Simulation summary

| Formula | Symmetry | experimental value | Method | Mean atomic volume [Å³/atom] |
|---|---|---|---|---|
| K1 Te1 | P63/mmc | volume 42.70 Å³/atom (diffraction) | PET-OMat-S (machine-learned potential) | 42.9 |
| PtNi3 | R-3m | - | EAM (force field) | 11.8 |
| Co2NbSi2 | Fmmm | - | r2SCAN | 12.6 |
| Cu2 Ni1 Zn3 | P4/mmm | - | BEEF-vdW | 13.1 |